In3B2N5 in C2/m; PET-OMAD-S (machine-learned potential); V/N 11.8 Å³/atom
C10H4N4S4 in P21/c, at 2 GPa; HSE06+D3; maximum first-shell bond length around carbon 1.436 angstrom; (V − V_0)/V_0 -12.10 %
BaNiF6 in R-3m, +1.5% biaxial strain in the (0001) plane; r²SCAN; hole eff. mass (directional harmonic avg.) 5.035 m_e; energy relative to the unstrained structure 1.357 meV per atom; half-trace of the in-plane stress tensor (compression negative) 1.656 GPa
AlB2-type WB2 in P6/mmm; BLYP; V/N 9.2 Å³/atom [measured: volume = 8.03 Å³/atom (diffraction)]
Ra2SrAl2As4 in C2/m; GGA-PBEsol; ⟨d_NN⟩ (Ra site, 14-fold coordination) 3.753 angstrom
C6H6N4O2 in P-1, -3% biaxial strain in the (001) plane; rVV10; energy relative to the unstrained structure 1.627 meV per atom; half-trace of the in-plane stress tensor (compression negative) -0.964 GPa
MoRu5 in Cmmm, at 6 GPa; LDA; average DOS within approximately ±0.2 eV of the Fermi level 1.032 states/eV per atom
ZnSbP in R3m, on the lattice of HgSbP; GGA-PBEsol; elastic stiffness constant C44 2.39 GPa
Pb4CdS2Se3 in R-3m; optB88-vdW; V/N 28.3 Å³/atom
AgC2N3 in Cmcm; r²SCAN (remark: doubtful); lattice parameter a 3.531 angstrom
LaBiCu2O4 in P-3m1, on the lattice of LaYCu2O4; HSE06; calculated energy band gap 2.22 eV
ordered Ge0.2Si0.8C in P3m1, on the lattice of SnSi4C5; r²SCAN; mean distance to the closest neighbouring atom 1.940 angstrom; ⟨d_NN⟩ (Ge site, 4-fold coordination) 1.990 angstrom
Y6In3O2 in I4/mmm, +1.6% biaxial strain in the (001) plane; HSE06; average DOS within approximately ±0.4 eV of the Fermi level 0.357 states/eV per atom; energy relative to the unstrained structure 3.520 meV per atom; half-trace of the in-plane stress tensor (compression negative) 1.768 GPa
Ag3HfH7 in Fmm2; HSE06; calculated smallest direct gap 2.087 eV
DyFe3B2 in P6/mmm, +6.75% shear strain between [11-20] and [0001]; HSE06 (remark: doubtful: a reported test of magnetic order or of stability may not show what is said of it); magnetic moment per atom 1.90 Bohr magnetons per atom
MgCdHg2Se4 in P4mm; GGA-PBEsol; calculated energy band gap 0.00 eV
KH2PO3Se in Cm; HSE06@PBE; calculated smallest direct gap 5.201 eV
NbW3Se6Te2 in P-6m2, +0.8% uniaxial strain along [1-100]; rev-vdW-DF2; calculated energy band gap 0.00 eV
Ga3B3As4Sb2 in P3m1; r²SCAN; lattice parameter a 3.812 angstrom; lattice parameter c 18.94 angstrom; D_calc 5.466 g/cc; mean distance to the closest neighbouring atom 2.286 angstrom; min. Sb–1NN distance 2.279 angstrom; maximum first-shell bond length around antimony 2.501 angstrom
Hg3AlSn4 in Cmmm; GGA-PBEsol; D_calc 9.553 g/cc; mean distance to the closest neighbouring atom 3.074 angstrom; lattice parameter a 4.542 angstrom; lattice parameter b 4.980 angstrom; lattice parameter c 16.96 angstrom; ⟨d_NN⟩ (Hg site, 12-fold coordination) 3.284 angstrom
PbMoF6 in P312, -3% uniaxial strain along [0001]; HSE06; strain averaged over the two transverse directions 1.666 %
LaCrC2 in Amm2, at 4 GPa; OFR2; magnetic moment per atom 0.37 Bohr magnetons per atom
PbCuF4 in C2/m; SevenNet-0 (machine-learned potential); compression modulus 40 GPa
VMo4S4Se6 in P3m1, on the lattice of VSn4S4Se6; rev-vdW-DF2; mean distance to the closest neighbouring atom 2.554 angstrom; ⟨d_NN⟩ (Mo site, 6-fold coordination) 2.592 angstrom
CsRbK2Ca4P4 in I4mm; GGA-PBEsol; hole eff. mass (directional harmonic avg.) 0.820 m_e
2H-VS2 in P63/mmc; r2SCAN+D3(BJ); average DOS within approximately ±0.2 eV of the Fermi level 0.165 states/eV per atom; spin polarization ratio near the Fermi energy -54.90 %; VRH shear modulus G 31.69 GPa; VRH-averaged elastic modulus E 78.99 GPa; maximum spin magnetic moment on a single atom 1.004 Bohr magnetons; ν_H 0.246
C36H32O4 in P-1; PBEsol0; calculated smallest direct gap 4.995 eV
Ti3Si5C8 in P3m1, on the lattice of Zr3Si5C8; SCAN; hole eff. mass (directional harmonic avg.) 0.631 m_e
Sc3GaSb4Se4Te8 in Pm; rev-vdW-DF2; ⟨d_NN⟩ (Sc site, 6-fold coordination) 2.876 angstrom
VZrCN in P4mm, on the lattice of TiZrCN; GGA-PBEsol; RI at 589 nm 2.893; RI at 193 nm 2.059; imaginary refractive index (193 nm) 1.872
La2LuNiAl3Ge2 in Amm2, +1% uniaxial strain along [010]; PBEsol+DMFT; max. long-lived d moment (PM state) 0.076 Bohr magnetons; maximum short-time (τ = 0) d-shell moment 1.011 Bohr magnetons; mass enhancement m*/m 1.070
SiH4 in I-43m, -2.4% biaxial strain in the (111) plane; rVV10 (remark: doubtful); hole eff. mass (directional harmonic avg.) 1.188 m_e